DFT results

crystal & symmetry & case & theory & theoretical smallest valence-to-conduction band gap at the same k-point [eV] & observed \\
\hline
Ga$_7$P$_6$As & Imm2 & +1% uniaxial strain along [100] & PBE & 1.285 & - \\
LaTaO$_4$ & P$\bar{4}$m2 & - & GW (G0W0@PBEsol) & 3.837 & - \\
TiO$_2$ & P3$_2$21 & +2.4% biaxial strain in the (11-20) plane, other dimensions held & GFN1-xTB (tight binding) & 3.060 & unstrained TiO2 (anatase, I41/amd): smallest direct gap 3.98 eV (experiment quoted from earlier work) \\
Si3GeN4SeO & P1 & +0.75% biaxial strain in the (100) plane & revTPSS & 3.883 & - \\
ordered Cd$_{0.5}$Mg$_{0.5}$S & P$\bar{6}$m2 & - & rVV10 & 0.904 & - \\
Ge4SSeTe2 & Pm & - & HSE06@PBE & 1.151 & - \\
InAlO3 & Cm & - & HSE06@PBE & 3.733 & - \\
Rb$_4$PtPdF$_{12}$ & R$\bar{3}$m & - & r2SCAN & 2.124 & - \\